Calculated properties

formula; space group; case; method; remark; result; measured
fluorite-type CoSi2; Fm-3m; Al substituting for Si, 1 in 16; PBEsol; -; mean density of states in a window of roughly ±0.4 eV centred on EF 0.392 states/eV per atom; -
ordered W0.5Mo0.5O3; No. 31; ultrathin sheet, 1-layer; rev-vdW-DF2; doubtful; ionisation energy 9.00 eV; -
Y3ScCu4; No. 229; neutral Y antisite on the Cu site, 32-atom host supercell; PBE; -; "average outward displacement of the defect's nearest neighbors 0.172 Å; maximum host-atom displacement 0.179 Å"; -
BC2N; P2221; neutral N interstitial, under -0.8% of biaxial strain in the (010) plane, 64-atom cell; PBE0; -; "theoretical widest gap in the density of states around EF 3.412 eV; theoretical gap between the highest occupied and lowest unoccupied levels 3.412 eV; total spin magnetic moment of the cell 1 Bohr magnetons; max. atomic spin moment ms 0.265 Bohr magnetons"; undoped BC2N (phase not stated): band gap 2.1 eV (indirect, high-resolution EELS)
tritin tetranitride; No. 141; substitutional Ga on the Sn site (4-fold site), substituted fraction x = 1/12; r2SCAN; doubtful: the run may have ended in a false, metastable or unconverged electronic or spin state; "total spin magnetic moment of the cell 0.013 Bohr magnetons; max. atomic spin moment ms 0.001 Bohr magnetons"; -
Fe3Co2Ni; No. 164; (11-20) slab, 4.0-Å-thick slab; MEAM (force field); -; specific surface energy 2.13 J m⁻²; -
NbWS2Se2; No. 156; -; r2SCAN; doubtful: it includes the strain energy of another functional's geometry; E_f -0.91 eV/atom; -
Rb2SnBrCl5; No. 107; -; SevenNet-l3i5 (machine-learned potential); -; E_f -1.49 eV/atom; -
δ′-niobium(III) nitride; No. 194; (10-10) slab, 10.3-Å-thick slab; LDA; -; mean density of states in a window of roughly ±0.2 eV centred on EF 0.507 states/eV per atom; -
MoSi3C4; P3m1; (11-20) surface, 4.6 Å film; rev-vdW-DF2; -; work function 4.93 eV; -
CdAuP3; No. 12; -; PBE+D3; doubtful: it includes the strain energy of another functional's geometry; energy relative to the composition-weighted average of Au2P3 and Cd2P3 in their C2/m forms -57.90 meV atom⁻¹; -
WTaS3Se; No. 156; neutral Se antisite on the Ta site, 24-atom host supercell; PBE; doubtful; mean density of states in a window of roughly ±0.4 eV centred on EF 0.204 states/eV per atom; -
CsCl-type FeTi; -; -; EAM (force field); -; compression modulus 141 GPa; -
TiCrFe2S4; P2/m; -; PBE; -; "mean density of states in a window of roughly ±0.4 eV centred on EF 0.698 states/eV per atom; max. atomic spin moment ms 2.790 Bohr magnetons; energy relative to the composition-weighted average of TiFeS2 and CrFeS2 in their P-3m1 forms -0.640 meV atom⁻¹"; -
CaCu5-type LaCu5; -; -; r2SCAN; -; E_f -0.14 eV/atom; formation enthalpy -75.7 kJ/mol, or -0.131 eV/atom (298 K)
ordered MoS1.75Se0.25; No. 156; neutral Mo vacancy (site 3 of 4), 48-atom host supercell; r2SCAN; doubtful: the moment doesn't fit the electron count, so bands are partly filled on this k-mesh; "total spin magnetic moment of the cell 1.5 Bohr magnetons; max. atomic spin moment ms 0.182 Bohr magnetons"; -
IrSbS; No. 31; -; LDA; -; cell volume per atom 18.7 Å3/atom; IrSbS (Pca21): volume 18.23 Å³/atom (diffraction)
RuNiAl3; No. 107; -; PET-OMat-S (machine-learned potential); -; cell volume per atom 13.3 Å3/atom; -
NaMoO2; No. 166; (11-20) slab, 7.1-Å-thick slab; PBEsol; -; mean density of states in a window of roughly ±0.2 eV centred on EF 0.238 states/eV per atom; -
RhCo2; P-3m1; -; PBE; -; "unit-cell edge length a 2.607 Å; length of lattice vector c 6.246 Å; calculated density 9.975 g/cm³; mean nearest-neighbour (NN) spacing 2.506 Å; minimum distance between any two atoms 2.456 Å"; -
Al6P3As2Sb; C2; neutral P-on-As antisite, 36-atom cell, from the pure elements; revPBE+D3(BJ); doubtful: it includes the strain energy of another functional's geometry; defect formation enthalpy ΔHf -0.26 eV; -
CsCl-type LiPd; -; (110) slab, 10.4-Å-thick slab; revPBE; -; work function 3.84 eV; -
ordered NiP0.5As0.5; No. 187; (11-20) slab, 3.5-Å-thick slab; LDA; -; work function 4.84 eV; -
Ba2IrO4; No. 139; (001) slab, 13.1-Å-thick slab; LDA; -; mean density of states in a window of roughly ±0.2 eV centred on EF 0.493 states/eV per atom; -
TiNbH4; No. 166; neutral Nb antisite on the Ti site, 24-atom host supercell; PBEsol; -; mean density of states in a window of roughly ±0.4 eV centred on EF 0.357 states/eV per atom; -
AlBNP; No. 156; -; PBE; -; E_f -0.74 eV/atom; -
ilmenite cadmium metastannate; -; -; PBEsol; doubtful; static dielectric constant 12.4; -
TiGeSi; No. 22; (110) slab, 6.4-Å-thick slab; PBE; -; "mean nearest-neighbour (NN) spacing 2.477 Å; slab thickness between the outermost nuclei 6.017 Å; minimum distance between any two atoms 2.427 Å"; -
beta-manganese(II) pyrovanadate; No. 12; substitutional Ti on the vanadium site, with 25% titanium; PBE; -; "total spin magnetic moment of the cell 19 Bohr magnetons; max. atomic spin moment ms 4.298 Bohr magnetons"; -
AlGa2PAs2; No. 44; (100) slab, 6.0-Å-thick slab; PBE; -; theoretical minimum direct band gap 0.819 eV; -
ordered Sn0.5Si0.5O2; No. 65; -; HSE06@PBE; -; theoretical band gap 3.66 eV; -
Nb2VCN2; No. 139; (001) slab, 13.4-Å-thick slab; PBE; doubtful; specific surface energy 0.44 J m⁻²; -